DFT results

compound	symmetry	system	functional	remark	result	lab value
tetragonal MoGeSi	I4mm, no. 107	(110)-oriented surface, film thickness 4.6 Å	GGA-PBE	-	electronic density of states near the Fermi level (within about 0.2 eV) 0.714 states/eV per atom	-
L12 FeCu3	Pm-3m	-	DFT-LDA	not the ground state	total magnetic moment per atom 0.63 μB/atom	-
orthorhombic ordered Hf$_{0.5}$Zr$_{0.5}$C	Pmmn, no. 59	neutral Zr monovacancy (VZr), periodic cell with 32 atoms	DFT-LDA	-	average outward displacement of the defect's nearest neighbors 0.091 Å; maximum displacement of a host atom from its unrelaxed position 0.098 Å	-
tetragonal YInN$_2$	I4$_1$/amd, no. 141	(001)-oriented surface, film thickness 4.6 Å	PET-MAD-S 1.6 (machine-learned potential)	-	surface energy per unit area 1.08 J/m2	-
trigonal ordered HfS$_{1.5}$Se$_{0.5}$	P3m1, no. 156	In on the Hf site (InHf) (next to 6 S), 1/8 substitution	MACE-MPA-0+D3(BJ) (machine-learned potential)	-	substitution energy 4.15 eV	-
tetragonal potassium tetrafluoroaluminate	I-4m2, no. 119	(100)-oriented surface, film thickness 7.3 Å	GGA-PBE	-	surface energy per unit area 0.15 J/m2	-
monoclinic ordered W$_{0.5}$Mo$_{0.5}$Te$_2$	Cm, no. 8	2D sheet, layer count 1	PBE0@PBE	-	E$_{vac}$ − E$_{CBM}$ 2.99 eV	-
α-LiBi	-	(110)-oriented surface, film thickness 9.4 Å	GGA-PBE	doubtful: it includes the strain energy of another functional's geometry	surface energy per unit area 0.39 J/m2	-
rhombohedral ordered Ga$_{0.5}$Al$_{0.5}$As$_{0.5}$Sb$_{0.5}$	R3m, no. 160	-	GGA-PBEsol	-	compression modulus 58 GPa	-
LiInW2O8	P2	-	GGA-PBE	-	unit-cell edge length a 4.867 Å; cell length b 5.905 Å; length of lattice vector c 5.012 Å; mass density 7.118 g/cm3; mean nearest-neighbor separation 1.895 Å; mean bond length at the In site for 6-fold coordination 2.178 Å	LiInW2O8 (C2/c): density = 7.31 g/cm³ (single crystal)
tetragonal lithium nitride hydride	I4$_1$/a, no. 88	(001)-oriented surface, film thickness 4.9 Å	WC	-	E$_{vac}$ − E$_{CBM}$ 1.34 eV	-
As1 Br1 Cd2	R3m, #160	Cd-site Cu (CuCd) (3-fold site), substituted fraction x = 1/14	DFT-LDA	-	unit-cell edge length a 4.316 Å; length of lattice vector c 21.07 Å; average distance from the impurity site to the 3 nearest atoms 2.270 Å; lattice volume change on a per-atom basis -2.679 %	-
orthorhombic PtPdSi$_2$	Pmc2$_1$, no. 26	(010)-oriented surface, film thickness 5.9 Å	DFT-LDA	-	electron work function 5.16 eV	-
ZnWO4	P2/c	(001) surface, 7.5 Å film	GGA-PBE	-	mean nearest-neighbor separation 1.836 Å; height difference between the highest and lowest nuclei in the film 7.093 Å; minimum distance between any two atoms 1.752 Å	-
trigonal HfNbAlC	P-3m1, no. 164	neutral Al monovacancy (VAl), 32-atom supercell, elemental reference states	r²SCAN	-	defect formation energy 3.32 eV	-
rock salt tantalum carbide	Fm-3m, no. 225	(001)-oriented surface, film thickness 11.2 Å	SCAN	-	electron work function 3.64 eV	work function = 4.3 eV ((001) face, experiment quoted from Aizawa)
tetragonal ordered BaZr$_{0.5}$Hf$_{0.5}$O$_3$	P4/mmm, no. 123	neutral O monovacancy (VO) (next to 2 Hf), periodic cell with 30 atoms	GGA-PBEsol	-	average outward displacement of the defect's nearest neighbors 0.019 Å; maximum displacement of a host atom from its unrelaxed position 0.061 Å	-
orthorhombic Ba$_2$PdO$_3$	Immm, no. 71	(010)-oriented surface, film thickness 8.3 Å	GGA-PBE	-	E$_{vac}$ − E$_{CBM}$ 2.86 eV	-
alpha-magnesium antimonide	-	neutral Mg monovacancy (VMg) (7-fold site), biaxially strained by -1.5% in the (0001) plane, cell of 45 atoms	BLYP	-	calculated width of the largest electronic gap close to E$_F$ 0.619 eV; calculated HOMO-LUMO gap 0.000 eV	undoped Mg3Sb2 (P-3m1): band gap = 0.82 eV (0 K)
2H beta-gallium selenide	-	2D sheet, layer count 1	DFT-LDA	-	formation enthalpy -0.52 eV atom⁻¹	-
orthorhombic Hf$_2$NbTi$_2$C$_5$	Imm2, no. 44	-	GGA-PBEsol	-	electronic density of states near the Fermi level (within about 0.2 eV) 0.220 states/eV per atom	-
rhombohedral ordered ZnS$_{0.2}$Se$_{0.4}$Te$_{0.4}$	R3m, no. 160	(11-20)-oriented surface, film thickness 4.1 Å	GGA-PBE	-	E$_{vac}$ − E$_{VBM}$ 5.70 eV	-
In3GaTe2Se2	P3m1	Pb substituting for In (next to 1 In and 3 Te), 1 in 12	DFT-LDA	doubtful: the moment doesn't fit the electron count, so bands are partly filled on this k-mesh	net spin magnetic moment per cell 0.668 μB; max. atomic spin moment m$_s$ 0.100 μB	-
In2GaP3	Imm2	(010) surface, 18.2 Å film	r²SCAN	-	mean nearest-neighbor separation 2.430 Å; height difference between the highest and lowest nuclei in the film 16.52 Å; minimum distance between any two atoms 2.360 Å	-
hexagonal NbWS$_4$	P-6m2, no. 187	neutral Nb-on-W antisite defect (NbW), periodic cell with 24 atoms	vdW-DF-C09	doubtful	electronic density of states near the Fermi level (within about 0.4 eV) 0.473 states/eV per atom	-
orthorhombic AsTaO$_4$	Pnna, no. 52	-	MACE-MPA-0 (machine-learned potential)	-	formation enthalpy -2.30 eV atom⁻¹	-
ferroelectric lithium tantalate	R3c, no. 161	(11-20)-oriented surface, film thickness 10.4 Å	HSE06@PBE	-	calculated band gap 5.32 eV	bulk LiTaO3 (R3c): band gap = 4.7 eV
cubic boron phosphide	-	(110)-oriented surface, film thickness 8.0 Å	LAK	-	E$_{vac}$ − E$_{CBM}$ 4.99 eV	-
CsAlS2	C2/c	-	GGA-PBEsol	-	hole eff. mass (directional harmonic avg.) 1.815 m_e; G$_H$ 8.60 GPa; E$_{VRH}$ 22.10 GPa; Γ-point frequency of the computational cell's topmost phonon branch 519.0 1/cm; Voigt-Reuss-Hill Poisson ratio ν$_{VRH}$ 0.284; isotropic aggregate V$_P$ 3.034 km s⁻¹	-
monoclinic SnGeSb$_2$Te$_5$	Cm, no. 8	(010)-oriented surface, film thickness 12.2 Å	HSE	-	calculated minimum vertical band gap 0.985 eV	-
herzenbergite (tin monosulfide)	-	(010)-oriented surface, film thickness 8.0 Å	GGA-PBE	-	mean nearest-neighbor separation 2.561 Å; height difference between the highest and lowest nuclei in the film 5.915 Å; minimum distance between any two atoms 2.520 Å	-
monoclinic Ga$_2$GeSiO$_7$	Cm, no. 8	-	PBE+D3(BJ)	-	volume per atom 11.3 Å3/atom	-